1. CaSbAsO6 in P312: MACE-MPA-0+D3(BJ) (machine-learned potential) volume per atom 12.6 Å3/atom
2. Rb4MoSeS3 in R3m, no. 160: PET-OMat-S (machine-learned potential) volume per atom 35.4 Å3/atom
3. KInSe2 in I-42d, no. 122: MACE-MPA-0 (machine-learned potential) volume per atom 34.3 Å3/atom; vs observed: KInSe2 (C2/c): volume 31.17 Å³/atom (diffraction)
4. Y3In2Ga2AlN8 in C222, no. 21: SevenNet-l3i5+D3(BJ) (machine-learned potential) volume per atom 12.3 Å3/atom